Simulation summary

| Crystal | Symmetry | Case | Functional | Remark | Result | measured |
|---|---|---|---|---|---|---|
| GaIn7P3As5 | P1, no. 1 | - | B1WC | - | calculated widest band gap in the vicinity of the Fermi level 0.751 eV; calculated E_gap (HOMO-LUMO) 0.751 eV | - |
| Zn6S5Se | C2, no. 5 | neutral vacancy on the S sublattice (site 2 of 3), simulation box of 36 atoms | r2SCAN+D4 | - | calculated widest band gap in the vicinity of the Fermi level 2.613 eV; calculated E_gap (HOMO-LUMO) 2.613 eV | - |
| Mg2PN3 | Cmc2_1, no. 36 | Au on the P site, with 25% gold | r2SCANh | - | calculated widest band gap in the vicinity of the Fermi level 2.364 eV; calculated E_gap (HOMO-LUMO) 1.159 eV; net spin magnetization integrated over the cell 2 μB; maximum local spin moment 0.476 μB | undoped Mg2PN3 (Cmc21): band gap = 5.0 eV (powder, diffuse reflectance) |
| AlGa6TiAs8 | P1, no. 1 | two widely spaced dopants | HISS | doubtful | calculated widest band gap in the vicinity of the Fermi level 0.502 eV | - |
| Bi2MgSrCs2 | P-4m2, no. 115 | Li on the Mg site, sublattice concentration 1/4 | HSE06 | - | calculated widest band gap in the vicinity of the Fermi level 0.832 eV; calculated E_gap (HOMO-LUMO) 0.000 eV; net spin magnetization integrated over the cell 1 μB; maximum local spin moment 0.126 μB | - |
| PtSi3P2 | P1, no. 1 | - | PBEsol | - | calculated widest band gap in the vicinity of the Fermi level 0.439 eV; calculated E_gap (HOMO-LUMO) 0.439 eV | - |
| alpha-strontium metasilicate | C2/c, no. 15 | In on the Si site (site 1 of 2), sublattice concentration 1/6 | HISS | - | calculated widest band gap in the vicinity of the Fermi level 4.908 eV; net spin magnetization integrated over the cell 1 μB; maximum local spin moment 0.353 μB | - |
| Al3YC3 | P6_3/mmc, no. 194 | Pb on the Al site (3-fold site), sublattice concentration 1/18 | HSE06 | - | calculated widest band gap in the vicinity of the Fermi level 0.532 eV; calculated E_gap (HOMO-LUMO) 0.000 eV | - |
| Mg2V2O7 | P-1 | As substituting for O (site 2 of 7), 3.57% As | revM11 | doubtful | calculated widest band gap in the vicinity of the Fermi level 7.367 eV | - |
| Ra2TeF2 | I4/mmm, no. 139 | As on the Te site, sublattice concentration 1/5 | r2SCAN | - | calculated widest band gap in the vicinity of the Fermi level 2.221 eV | - |
| Zn3Sr4F14 | P-62m, no. 189 | - | sX-LDA | - | calculated widest band gap in the vicinity of the Fermi level 7.957 eV; calculated E_gap (HOMO-LUMO) 7.957 eV | - |
| Rb2LiLuCl6 | Fm-3m | O substituting for Cl, 1 in 24 | HSE06 | - | calculated widest band gap in the vicinity of the Fermi level 3.747 eV; calculated E_gap (HOMO-LUMO) 2.963 eV; net spin magnetization integrated over the cell 1 μB; maximum local spin moment 0.731 μB | - |
| BaB2HfO6 | R-3 | Ti substituting for Hf, 1 in 4 | mBEEF | - | calculated widest band gap in the vicinity of the Fermi level 3.449 eV; calculated E_gap (HOMO-LUMO) 3.449 eV | - |
| HfPt2S6 | R-3 | Bi substituting for Hf, 1 in 4 | revPBE0 | doubtful | calculated widest band gap in the vicinity of the Fermi level 1.252 eV; calculated E_gap (HOMO-LUMO) 1.252 eV; net spin magnetization integrated over the cell 1 μB | - |
| triclinic bismuth orthoniobate | - | Sr on the Bi site (6-fold site), sublattice concentration 1/4 | RS-DDH | - | calculated widest band gap in the vicinity of the Fermi level 2.311 eV; calculated E_gap (HOMO-LUMO) 1.123 eV; net spin magnetization integrated over the cell 1 μB; maximum local spin moment 0.193 μB | undoped BiNbO4 (P-1): band gap = 3.36 eV (powder, diffuse reflectance) |
| W3MoSSe7 | Pm | - | GFN1-xTB (tight binding) | doubtful: it relaxed to a cell whose proportions differ from the given one's by over 8% | calculated widest band gap in the vicinity of the Fermi level 1.230 eV; calculated E_gap (HOMO-LUMO) 1.230 eV | - |
| wurtzite ZnS | P63mc | Ti substituting for Zn, 1 in 18 | HSE06 | - | calculated widest band gap in the vicinity of the Fermi level 1.661 eV; calculated E_gap (HOMO-LUMO) 1.649 eV; net spin magnetization integrated over the cell 2 μB; maximum local spin moment 1.557 μB | undoped ZnS (2H, P63mc): band gap = 3.91 eV (2 K, gap at Gamma) |
| BiCaO2I | I4mm, no. 107 | In on the Ca site, sublattice concentration 1/5 | DD-r2SCANH | - | calculated widest band gap in the vicinity of the Fermi level 1.573 eV; calculated E_gap (HOMO-LUMO) 1.501 eV; net spin magnetization integrated over the cell 1 μB; maximum local spin moment 0.408 μB | - |
| Al2O3 (aluminium oxide) | Pbcn, no. 60 | Ni on the Al site, sublattice concentration 1/16 | HSE06 | - | calculated widest band gap in the vicinity of the Fermi level 2.607 eV; calculated E_gap (HOMO-LUMO) 2.592 eV; net spin magnetization integrated over the cell 1 μB; maximum local spin moment 0.880 μB | undoped Al2O3 (α, R-3c): band gap = 8.8 eV (direct) |
| PbFAt | - | Sb on the Pb site in a sheet, sublattice concentration 1/8 | HSE03 | - | calculated widest band gap in the vicinity of the Fermi level 1.131 eV; calculated E_gap (HOMO-LUMO) 1.131 eV; net spin magnetization integrated over the cell 1 μB; maximum local spin moment 0.567 μB | - |
| AlGa2In2N5 | I-4m2, no. 119 | - | evGW0@PBEsol | - | calculated widest band gap in the vicinity of the Fermi level 1.481 eV; calculated E_gap (HOMO-LUMO) 1.481 eV | - |
| NaYP2S6 | P-1 | - | r2SCAN | - | calculated widest band gap in the vicinity of the Fermi level 2.916 eV; calculated E_gap (HOMO-LUMO) 2.916 eV | - |
| Cu2ZnSnSSe3 | P1 | Br substituting for S, 1 in 4 | HSE06 | doubtful | calculated widest band gap in the vicinity of the Fermi level 0.541 eV | Cu2ZnSn(S0.25Se0.75)4 (alloy, kesterite, I-4): optical gap = 1.1 eV (film, solar cell absorber, S/(S+Se) ratio by EDS, external quantum efficiency) |
| SnCd2Pb2Se5 | C2/m, no. 12 | neutral interstitial H, simulation box of 30 atoms | HSE06 | - | calculated widest band gap in the vicinity of the Fermi level 0.569 eV; calculated E_gap (HOMO-LUMO) 0.000 eV | - |
| Ag2SiSe3 | P2_1/c, no. 14 | Cl on the Se site (4-fold site), sublattice concentration 1/12 | r2SCAN+D4 | - | calculated widest band gap in the vicinity of the Fermi level 1.086 eV; calculated E_gap (HOMO-LUMO) 0.000 eV | - |
| HfMg2O4 | Fd-3m, no. 227 | neutral vacancy on the Hf sublattice, simulation box of 28 atoms | HSE06 | - | calculated widest band gap in the vicinity of the Fermi level 5.062 eV; calculated E_gap (HOMO-LUMO) 5.062 eV | - |
| BaSiSe3 | C2/m, no. 12 | In on the Si site, sublattice concentration 1/8 | revTPSS | - | calculated widest band gap in the vicinity of the Fermi level 2.250 eV; calculated E_gap (HOMO-LUMO) 0.000 eV | - |
| ordered Cd0.75Hg0.25Te | P3m1, no. 156 | - | HSE06 | - | calculated widest band gap in the vicinity of the Fermi level 0.954 eV; calculated E_gap (HOMO-LUMO) 0.954 eV | Cd0.75Hg0.25Te (alloy, F-43m): optical gap = 1.03 eV (film, electrodeposited, annealed at 300 C, optical absorption) |
| Sn3Ge2SiN8 | R3m, no. 160 | O on the N site (site 1 of 4), sublattice concentration 1/32 | HSE06 | - | calculated widest band gap in the vicinity of the Fermi level 1.776 eV; calculated E_gap (HOMO-LUMO) 0.000 eV | - |
| SrSb2Se4 | Fdd2, no. 43 | I on the Se site (4-fold site), sublattice concentration 1/16 | HSE06 | - | calculated widest band gap in the vicinity of the Fermi level 1.280 eV; calculated E_gap (HOMO-LUMO) 0.000 eV | - |
| ZnMg5O6 | Pmmm, no. 47 | N on the O site (site 3 of 4), sublattice concentration 1/24 | r2SCAN | - | calculated widest band gap in the vicinity of the Fermi level 3.086 eV; calculated E_gap (HOMO-LUMO) 0.795 eV | - |
| FeZnPO5 | P-1, no. 2 | neutral vacancy on the Fe sublattice (site 1 of 2), simulation box of 32 atoms | HISS | - | calculated widest band gap in the vicinity of the Fermi level 2.262 eV; calculated E_gap (HOMO-LUMO) 2.262 eV; net spin magnetization integrated over the cell 4 μB; maximum local spin moment 3.563 μB | - |